Compound; Symmetry; System; experimental value; Method; Remark; Result
ordered MoS₁.₅Se₀.₅; -; nanosheet; -; r2SCAN; doubtful; ionization potential 5.75 eV
CsIF2; R-3m; -; -; r2SCAN; -; computed smallest direct gap 3.181 eV
cubic dicopper sulfide (Cu₂S); No. 224; -; Cu2S (α, orthorhombic): hole mass 1.8 m_e; WC; -; hole mass (harmonic mean over directions) 0.525 m_e
Ba3CaTa2O9; P63/mmc; -; -; rSCAN; -; hole mass (harmonic mean over directions) 2.817 m_e
orthorhombic ordered W₀.₂₅Mo₀.₇₅S₂; No. 25; +2% (010) biaxial strain, out-of-plane dimension fixed; -; vdW-DF-C09; -; computed smallest direct gap 1.185 eV
trigonal ordered SnS₀.₅Se₁.₅; No. 156; -; -; PBE+D3(BJ); -; "lattice constant a 3.798 Å; lattice constant c 11.91 Å; density 5.654 g/cm³; mean distance to the nearest neighbour 2.687 Å"
orthorhombic NbTi₃Ge₄; No. 47; -; -; PBEsol; -; "density 6.932 g/cm³; mean distance to the nearest neighbour 2.605 Å; lattice constant a 3.645 Å; lattice constant b 4.622 Å; lattice constant c 7.493 Å; mean distance from the Ge site to its 12 nearest neighbours 2.844 Å"
tetragonal CuIn₅Se₈; No. 111; -; CuIn5Se8 (P-42m): band gap 1.32 eV (film); PBEsol; doubtful: the gap is so narrow that the bands may be crossed or inverted; computed band gap 0.13 eV
rhombohedral ordered Ba₀.₂₅Sr₀.₇₅F₂; No. 166; +1% (0001) biaxial strain, out-of-plane dimension fixed; -; PBEsol; -; "mean distance to the nearest neighbour 2.508 Å; shortest distance from Sr to its first shell of neighbours 2.480 Å; longest distance from Sr to its first shell of neighbours 2.550 Å"
MgHgSe2; P3m1; -; -; MACE-MPA-0 (machine-learned potential); without LO-TO splitting; highest zone-center phonon frequency 248 cm⁻¹
cubic Ta₄GeC₃; No. 215; ε = +1.5% along [001], all other strain components zero; -; LDA; -; lowest optical phonon at the zone centre (negative if imaginary) 97.59 cm⁻¹
orthorhombic CaSrTi₂O₆; No. 25; keeping the CaSrHf₂O₆ lattice; -; PBE+rVV10L; -; computed band gap 2.05 eV
monoclinic In₈P₃As₂Sb₃; No. 6; +3% (100) biaxial strain, out-of-plane dimension fixed; -; PBEsol; -; mean in-plane stress, positive in tension 3.256 GPa
rhombohedral ordered Sn₀.₂₅Si₀.₇₅; No. 160; keeping the GeSi₃ lattice; -; GFN1-xTB (tight binding); without LO-TO splitting; highest zone-center phonon frequency 512 cm⁻¹
monoclinic CaHg₂ZrS₄; No. 7; -; -; PBEsol; -; formation energy -1.05 eV per atom
tetragonal CuSn₂ZnO₄; No. 129; -; -; rVV10; -; volume 15.4 Å³ per atom
GdPd2P2; I4/mmm; -; -; PBE; doubtful; "density of states within about 0.2 eV of the Fermi level 0.356 states/eV per atom; spin polarisation near the Fermi level -17.47 %"
cubic zinc monoselenide (ZnSe); No. 225; -; ZnSe (F-43m): formation enthalpy -163 kJ/mol (298 K); PBEsol; -; formation energy -0.41 eV per atom
monoclinic SnSi₅; No. 12; -; -; GFN1-xTB (tight binding); -; "shear modulus (Hill average) 36.51 GPa; Young's modulus (Hill average) 94.55 GPa; Poisson's ratio (Hill average) 0.295; Vickers hardness (empirical estimate) 5.513 GPa; longitudinal speed of sound in a polycrystal 6.392 km/s; transverse speed of sound in a polycrystal 3.449 km/s"
L12 hafnium trialuminide; -; -; -; PBE; -; volume 17.1 Å³ per atom
monoclinic caustic soda; -; -; NaOH (Cmcm): density 2.03 g/cm³; PBE; -; "lattice constant a 3.436 Å; lattice constant b 3.421 Å; density 1.972 g/cm³; β of the conventional cell 106.5 °; shortest distance from Na to its first shell of neighbours 2.332 Å; longest distance from Na to its first shell of neighbours 2.450 Å"
trigonal In₃AlPAs₃; No. 156; -; -; PBEsol0; -; computed band gap 1.51 eV
cubic Fe₅ZnO₈; No. 216; ε = +2.4% along [110], all other strain components zero; unstrained Zn0.5Fe2.5O4 (alloy, spinel, Fd-3m): saturation moment per atom 0.829 μB; PBE; -; net magnetic moment 1.00 μB per atom
Pr3CdC; Pm-3m; -; -; PBE+U; -; volume 27.4 Å³ per atom
orthorhombic NbTa₂Al₆; No. 21; -; -; PBEsol; -; density of states within about 0.2 eV of the Fermi level 0.725 states/eV per atom
Ta2MoVC4; C2/m; +2% biaxial strain in the (001) plane; -; MACE-MPA-0 (machine-learned potential); -; volume 10.8 Å³ per atom
trigonal ordered ZnS₀.₇₅Se₀.₂₅; No. 156; -; -; Stillinger-Weber (force field); -; volume 20.6 Å³ per atom
rhombohedral CsAuC₂N₂; No. 148; -; -; SevenNet-0 (machine-learned potential); -; volume 31.5 Å³ per atom
tetragonal lead(II) titanate; -; (100) in-plane biaxial strain of -1.2%; unstrained PbTiO3 (P4mm): volume 12.67 Å³/atom (158 K, diffraction); PET-OMat-S (machine-learned potential); -; volume 13.8 Å³ per atom
tetragonal TiHfCN; No. 123; (001) in-plane biaxial strain of +1.5%; -; PBE; -; "density of states within about 0.2 eV of the Fermi level 0.299 states/eV per atom; mean Fermi velocity 6.586 10⁵ m/s; energy relative to the unstrained cell 9.256 meV/atom; mean in-plane stress, positive in tension 8.751 GPa"
trigonal Na₂MnF₆; No. 164; -; -; PBE+U; -; largest spin moment on one atom 2.980 μB
InGaAs2; Aem2; -1.5% uniaxial strain along [001], other dimensions held; Ga0.5In0.5As (alloy, F-43m): band gap 0.72 eV (polycrystal, 300 K, direct, n = 5e16 to 2.5e18 cm-3, photoconductivity); PBE0; -; computed smallest direct gap 1.535 eV